DFT results

Ti2RhPtCu2Al2 (P-4m2) was studied in GGA-PBEsol, where its average volume per atom equals 13.9 Å3/atom.
Within PET-OMat-S (machine-learned potential), Cu2CdSnSe2Te2 (Fmm2) is found to have an average volume per atom of 28.1 Å3/atom.
Ag4Fe2Sn2Se7S (Pm) was studied in PET-OMat-S (machine-learned potential) (remark: not the ground state), where its average volume per atom equals 26.4 Å3/atom.
Within GGA-PBEsol, Ba4AgAuO4F2 (C2/m) is found to have an average volume per atom of 22.0 Å3/atom.
Ti2MnPd3Cd2 (Fmmm) was studied in PET-OMat-S (machine-learned potential), where its average volume per atom equals 16.2 Å3/atom.
Within GGA-PBEsol, V2Co5Ni (I4/mmm) is found to have an average volume per atom of 10.5 Å3/atom.
Ca4GeTe5 (I4) was studied in HSE06, where its average volume per atom equals 31.7 Å3/atom.
Within GGA-PBEsol, KAsF6 (C2/m) is found to have an average volume per atom of 15.7 Å3/atom. In the lab, KAsF6 (R-3) shows a volume of 14.17 Å³/atom (291 K, diffraction).
ScAlGeSe (I-4m2) was studied in SevenNet-0 (machine-learned potential), where its average volume per atom equals 20.1 Å3/atom.
CoNiInSb (Pmma) was studied in r²SCAN, where its average volume per atom equals 17.2 Å3/atom.
TiNi4 (I4/m) was studied in GGA-PBEsol, where its average volume per atom equals 11.2 Å3/atom.
Within optPBE-vdW, tetragonal TaRu is found to have an average volume per atom of 16.1 Å3/atom. In experiments on TaRu (P4/mmm), the volume is 15.96 Å³/atom (diffraction).
Within PET-OMat-S (machine-learned potential), Ti4InC2P (P-6m2) is found to have an average volume per atom of 13.9 Å3/atom.
Rb2HOCl (P21/m) was studied in HSE06, where its average volume per atom equals 25.0 Å3/atom.
Within GGA-PBEsol, MgY2GeO6 (R-3) is found to have an average volume per atom of 10.9 Å3/atom.
RbAgC2 (P4/mmm) was studied in HSE06, where its average volume per atom equals 27.5 Å3/atom.
In6Ga2PtO8 (Fm-3m) was studied in GGA-PBEsol, where its average volume per atom equals 14.8 Å3/atom.
Within r²SCAN, La2Cu3Si (P63/mmc) is found to have an average volume per atom of 18.4 Å3/atom.
Within r²SCAN, Ba3NbSn2O9 (P-3m1) is found to have an average volume per atom of 14.6 Å3/atom.
Within GGA-PBEsol, VMn2As (Fm-3m) is found to have an average volume per atom of 11.3 Å3/atom.
Within GGA-PBEsol, Ba8CaSe3Te6 (P31m) is found to have an average volume per atom of 38.4 Å3/atom.
Ti3MoCo2SiGe2 (Pm) was studied in GGA-PBEsol, where its average volume per atom equals 13.8 Å3/atom.
Within r²SCAN, KAg2PSe4 (I-42m) is found to have an average volume per atom of 26.1 Å3/atom.
Cd2SeTe (I-42d) was studied in GGA-PBEsol, where its average volume per atom equals 31.1 Å3/atom.
Within GGA-PBEsol, BaHAt (P4/nmm) is found to have an average volume per atom of 28.9 Å3/atom.
Within r²SCAN, Au2GeO3 (Cc) is found to have an average volume per atom of 15.4 Å3/atom.
Within r2SCAN+rVV10, NiCl2 (P63mc) is found to have an average volume per atom of 19.6 Å3/atom. As measured, NiCl2 (R-3m) has a volume of 20.31 Å³/atom (diffraction).
Nb3Rh7 (C2/m) was studied in r²SCAN, where its average volume per atom equals 14.8 Å3/atom.
zinc-blende BePo was studied in HSE06, where its average volume per atom equals 24.9 Å3/atom.
Within r2SCAN+D3(BJ), Cs2CaCd2S4 (C2/m) is found to have an average volume per atom of 28.6 Å3/atom.
Within GGA-PBEsol, BaGaAl (P4/nmm) is found to have an average volume per atom of 26.7 Å3/atom.
Within GGA-PBEsol, MgSc4C2S (P-6m2) is found to have an average volume per atom of 17.1 Å3/atom.